DD-RSH-CAM with spin-orbit coupling predicts that cubic Cs2KP (F-43m, No. 216) has a calculated band gap of 2.07 eV.
r2SCAN+D4 gives CNCl3 (Cmc21) a crystallographic density Dx of 1.91 g/cm^3 and an energy above the convex hull of competing phases of 260 meV atom⁻¹.
r2SCANh predicts that monoclinic ordered In0.5Al0.5P (Cm, No. 8) has a calculated band gap of 2.55 eV. In the lab, In0.5Al0.5P (alloy, F-43m) shows a smallest direct gap of 2.69 eV (film, 5 K).
r2SCAN+rVV10 predicts that hexagonal Mg3TeSeS (P6_3mc, No. 186) has a net magnetization of 0.00 μB/atom.
r2SCAN+rVV10 gives orthorhombic Tl4ZnTe3 (Iba2, No. 45) a formation energy per atom of -0.34 eV/atom.
PBEsol against the same structure gives triclinic TlBCl4 (P-1, No. 2) (compare: structure) a PBEsol energy above the lower-energy polymorph reported for this attempt of 74 meV atom⁻¹.
r2SCAN+D4 predicts that La4O4Se3 (C2/m) has a formation energy per atom of -3.16 eV/atom.
GGA-PBE predicts that Ta4B7 (P-6m2) has a crystallographic density Dx of 12.28 g/cm^3, an E_coh per atom of 7.65 eV/atom and a density of states at the Fermi level of 0.19 per eV per atom.
r2SCAN+rVV10 predicts that tetragonal MgMn2P2 (P4mm, No. 99) has a formation energy per atom of -0.57 eV/atom.
GW (G₀W₀@r2SCAN) predicts that hexagonal K2NaP (P6_3/mmc, No. 194) has a calculated band gap of 1.32 eV.
an optimally tuned hybrid (PBE-based, with a spin-orbit correction) gives triclinic thallium tetrathiophosphate (P-1, No. 2) a calculated difference between the minimum direct gap and the fundamental gap with the optimally tuned hybrid functional of 0.13 eV.
r²SCAN gives Co7Ni (R-3m) a volume per atom of 10.7 Å³ per atom.